First-principles data

We ran MS2 on TaNbP2 (space group Imm2) (remark: doubtful: it includes the strain energy of another functional's geometry) and found that its ΔE_f is -0.98 eV atom⁻¹. When CsHClF (space group Ima2, orthorhombic) (-1% biaxial strain in the (010) plane) is calculated with PBEsol, the average volume per atom is 23.8 Å3/atom. When the scandium tantalum niobium oxide Sc2TaNbO8 (space group P2, monoclinic) (-2.4% uniaxial strain along [100]) is calculated with TPSS, the conduction-band effective mass is 2.00 m₀. We ran HSE06 on a sheet of WSeTe and found that its theoretical E_g^dir is 1.989 eV. When MnSnO4 (space group Cmmm) is calculated with LDA+U (remark: without LO-TO splitting), the highest optical phonon frequency at Γ is 781 cm-1. When the cadmium mercury telluride CdHgTe2 (space group P-4m2, tetragonal) (+2% biaxial strain in the (100) plane, other dimensions held) is calculated with Stillinger-Weber (force field), the lowest optical phonon frequency at Γ (imaginary shown as negative) is 63.17 cm-1. When the zirconium niobium nitride Zr4NbN5 (space group I4/mmm, tetragonal) is calculated with PBEsol, the ΔE_f is -1.81 eV atom⁻¹. We ran MACE-MPA-0 (machine-learned potential) on the platinum palladium silicide PtPdSi2 (space group Pmc21, orthorhombic) (-0.75% uniaxial strain along [010]) and found that its E_strained − E_unstrained is 0.412 meV per atom and its stress along the uniaxial loading direction (positive for tension) is -1.168 GPa. We ran PBE on Y4Sb2O (space group I4/mmm, tetragonal) (on the lattice of Lu4Sb2O) and found that its N(E) within ~0.2 eV of E_F is 0.452 states/eV per atom. When the rubidium lithium selenide RbLiSe2 (space group P63/mmc, hexagonal) is calculated with PBE+D4, the harmonic mean of the directional hole effective masses is 0.907 m₀. When the lead tin selenide PbSnSe2 (space group R-3m, rhombohedral) (at 8 GPa) is calculated with PBE, the average volume per atom is 25.8 Å3/atom. When the silver lithium chloride AgLiCl2 (space group R-3m, rhombohedral) is calculated with PBEsol, the lattice constant a is 3.725 Å, the lattice parameter c is 18.47 Å, the mass per unit volume is 4.167 g/cm3, the ⟨d_NN⟩ is 2.611 Å, the shortest Ag–neighbor distance in the first coordination shell is 2.719 Å and the longest Ag–neighbour distance in the first coordination sphere is 2.719 Å. When YInSc2Al2N6 (space group C2, monoclinic) (-1.6% uniaxial strain along [010]) is calculated with PBE, the average volume per atom is 11.3 Å3/atom. When WTaSe4 (space group P-6m2) is calculated with rev-vdW-DF2, the mass per unit volume is 8.829 g/cm3, the ⟨d_NN⟩ is 2.575 Å, the lattice constant a is 3.376 Å, the lattice parameter c is 12.97 Å and the Ta-site bond length averaged over the 6 nearest neighbours is 2.591 Å. In the lab, W0.50Ta0.50Se2 (alloy, CdCl2 type, R-3m) shows a density of 8.999 g/cm³ (powder, X-ray density). We ran PBE on zirconium silicate (space group I-4m2, tetragonal) and found that its static dielectric constant is 35.9. As measured, ZrSiO4 (phase not stated) has a static permittivity of 12.6. When ZnTe (space group F-43m) is calculated with r²SCAN, the isotropic Poisson ratio (VRH) is 0.283, the longitudinal sound velocity v_l (polycrystalline) is 3.856 km s⁻¹, the polycrystalline shear wave velocity is 2.121 km s⁻¹ and the θ_D from the mean sound velocity is 230.2 K. When it is measured, the Poisson's ratio is 0.3, the longitudinal speed of sound is 3.8 km/s (298 K) and the Debye temperature is 220 K. We ran PBEsol on the lutetium bismuth aluminum oxide LuBiAl2O6 (space group Fm-3m, cubic) (at 3 GPa) and found that its lattice constant a is 7.365 Å, its mass per unit volume is 8.877 g/cm3, its ⟨d_NN⟩ is 1.994 Å, its shortest Al–neighbor distance in the first coordination shell is 1.841 Å, its longest Al–neighbour distance in the first coordination sphere is 1.841 Å and its relative volume change is -1.357 %. We ran PBEsol on the La-Ni-Ga-Al compound La2Ni2Ga3Al (space group Amm2, orthorhombic) (+3% biaxial strain in the (010) plane, other dimensions held) and found that its ⟨d_NN⟩ is 2.672 Å, its shortest La–neighbor distance in the first coordination shell is 3.249 Å and its longest La–neighbour distance in the first coordination sphere is 3.536 Å. We ran PBEsol on cubic SrZrO3 (space group Pm-3m) and found that its theoretical energy band gap is 3.28 eV. When Cd6S3Se2Te (space group P2/m, monoclinic) is calculated with PET-OMat-S (machine-learned potential), the polycrystalline shear modulus in the Voigt-Reuss-Hill approximation is 19.25 GPa and the Young's modulus (Voigt–Reuss–Hill average) is 49.03 GPa. When TaMo3S6Se2 (space group Imm2, orthorhombic) (+1% uniaxial strain along [100]) is calculated with PBE+D3(BJ), the longest S–neighbour distance in the first coordination sphere is 2.445 Å and the mean strain normal to the load axis is -0.176 %. We ran PBEsol on a sheet of MgCdCl4 (+0.75% biaxial strain in its plane) and found that its ionization potential is 7.92 eV. We ran r²SCAN on β-NiMn (remark: doubtful) and found that its average Fermi velocity is 4.161 10⁵ m/s. We ran r²SCAN on SnSi2CGe2 (space group I-4m2, tetragonal) (+0.8% biaxial strain in the (001) plane) and found that its average volume per atom is 19.3 Å3/atom. We ran PBE on the silver indium tantalum oxide Ag2InTaO5 (space group P4mm, tetragonal) and found that its average volume per atom is 15.0 Å3/atom. When GeIn2S2Te2 (space group R3m) is calculated with LDA, the average volume per atom is 24.4 Å3/atom. We ran GFN1-xTB (tight binding) on Al4SbPAs2 (space group Pm, monoclinic) (+0.75% uniaxial strain along [001]) and found that its average volume per atom is 22.4 Å3/atom. When CdMg2ZnS3Se (space group Cm) (+2.4% biaxial strain in the (001) plane) is calculated with PBE0@PBE, the theoretical energy band gap is 3.59 eV. We ran r²SCAN on the Ni-Al compound NiAl7 (space group Cmmm, orthorhombic) and found that its N(E) within ~0.2 eV of E_F is 0.368 states/eV per atom. When WTiO4 (space group Imm2) is calculated with PBEsol, the bulk modulus B is 88 GPa. We ran MACE-MPA-0 (machine-learned potential) on cupric oxide (space group P63/mmc, hexagonal) (at 1 GPa) and found that its average volume per atom is 13.1 Å3/atom. In experiments on CuO (C2/c) at ambient pressure, the volume is 10.13 Å³/atom (diffraction). When the cesium mercury molybdenum sulfide CsHgMoS4 (space group F-43m, cubic) is calculated with r²SCAN, the theoretical energy band gap is 0.00 eV.